Compound & Space group & System & Theory & Remark & Result & experiment \\
\hline
α-Ga2O3 & R-3c & (0001) surface, 6.7 Å film & DFT-PBEsol & - & IP 7.21 eV & - \\
Al1 As2 Ga3 N2 & Pm, no. 6 & - & rSCAN & - & electronic density of states near the Fermi level (within about 0.4 eV) 0.041 states/eV per atom & - \\
SiO2 & C2 & - & DFT-PBE & - & length of lattice vector a 10.06 Å; unit-cell parameter b 10.06 Å; lattice parameter c 8.929 Å & - \\
zinc-blende GaN & F-43m & neutral H interstitial, 32-atom cell, Ga-rich & MACE-MPA-0 (machine-learned potential) & - & formation energy 1.34 eV & - \\
(110) L10 MnGa surface & P4/mmm, no. 123 & 7.7 Å thick film & DFT-PBE & - & specific surface energy 1.44 J/m2 & - \\
zinc telluride (ZnTe) & P6$_2$22, no. 180 & - & HSE06@PBE & - & computed largest eigenvalue gap in the neighborhood of the Fermi level 1.345 eV; computed HOMO-LUMO gap 1.345 eV & ZnTe (F-43m): band gap 2.3 eV (bulk) \\
(110) anatase-type ZrO$_2$ surface & - & 7.1 Å thick film & DFT-PBEsol & - & average nearest-neighbor distance ⟨d$_{NN}$⟩ 1.986 Å; geometric slab thickness excluding atomic radii 5.843 Å; shortest nearest-neighbor distance 1.924 Å & - \\
C1 Ca1 F1 K1 O3 & P$\bar{6}$m2, no. 187 & sodium dopant on a potassium site (Na$_{K}$), substitution level 1/4 & DFT-PBE & - & length of lattice vector a 5.141 Å; lattice parameter c 4.434 Å; ⟨d$_{NN}$⟩ (dopant site, 9-fold coordination) 2.804 Å; relative change in mean atomic volume -2.359 % & - \\
Mg$_3$Au intermetallic & P6$_3$/mmc, no. 194 & cadmium dopant on a magnesium site (Cd$_{Mg}$) (11-fold site), biaxial ε$_∥$ = -0.8% on (0001), doping level 1/24 & DFT-PBE & - & substitution energy 0.03 eV & - \\
sodium bismuth oxide (Na$_3$BiO$_4$) & I$\bar{4}$2m, no. 121 & (100) face, 10.5 Å thick film & DFT-r2SCAN & - & specific surface energy 0.78 J/m2 & - \\
Bi1 O14 Sb3 Sn4 & R$\bar{3}$m, no. 166 & - & SevenNet-0 (machine-learned potential) & - & formation energy -1.44 eV/atom & - \\
Se3 Te1 & Im$\bar{3}$m, no. 229 & - & SevenNet-l3i5 (machine-learned potential) & - & V/N 24.7 Å^3/atom & - \\
(111) fcc Cu surface & - & 8.4 Å thick film & PBEsol+D3 & doubtful: it includes the strain energy of another functional's geometry & specific surface energy 2.51 J/m2 & Cu (Fm-3m): mean surface energy 1.67 J/m² \\
(10$\bar{1}$0) alpha-Sc surface & - & 8.6 Å thick film & r²SCAN+rVV10 & - & workfunction 3.67 eV & Sc (P63/mmc): work function 3.5 eV \\
scandium indium nitride (Sc$_4$InN$_5$) & R$\bar{3}$m, no. 166 & neutral nitrogen vacancy (V$_{N}$) (site 1 of 3), 30 atoms/cell & DFT-PBEsol & - & average nearest-neighbor outward relaxation at the defect site 0.044 Å; largest displacement of a host atom 0.117 Å & - \\
S3 Se1 Sn4 & Imm2, no. 44 & - & rev-vdW-DF2 & - & length of lattice vector a 4.134 Å; unit-cell parameter b 8.292 Å; lattice parameter c 11.60 Å & - \\
lead oxide (PbO) & Pmn2$_1$, no. 31 & 2D slab, layer number N = 1 & DFT (LDA) & - & IP 5.08 eV & - \\
GaAl & Aem2 & (100) surface, 13.7 Å film & LDA (VWN) & doubtful: it includes the strain energy of another functional's geometry & specific surface energy 0.87 J/m2 & - \\
manganese cobalt silicide (MnCoSi) & Pnma, no. 62 & (001) face, 10.2 Å thick film & DFT-PBEsol & - & magnetic moment per atom 1.20 μB per atom & - \\
In2Al3As4Sb & R3m & (11-20) surface, 8.5 Å film & DFT-PBE & - & average nearest-neighbor distance ⟨d$_{NN}$⟩ 2.525 Å; geometric slab thickness excluding atomic radii 7.378 Å; shortest nearest-neighbor distance 2.443 Å & - \\
Y2GeSiO7 & Cm & neutral Y vacancy, 33-atom cell & DFT-PBE & - & total spin moment m$_s$ of the cell 2.997 μ_B; largest single-site spin moment (m$_{max}$) 0.454 μ_B & - \\
zirconium titanium oxide (ZrTi$_2$O) & Cmmm, no. 65 & neutral zirconium vacancy (V$_{Zr}$) (4-fold site), 32 atoms/cell & DFT-r2SCAN & - & electronic density of states near the Fermi level (within about 0.4 eV) 0.728 states/eV per atom & - \\
rock-salt HfN & - & oxygen dopant on a nitrogen site (O$_{N}$), substitution level 1/16 & DFT-PBEsol & - & substitution energy -0.91 eV & - \\
scandium aluminum nitride (ScAlN$_2$) & P4/mmm, no. 123 & (110) face, 10.7 Å thick film & WC & - & computed lowest direct band-gap energy E$_{dir}$ 1.208 eV & - \\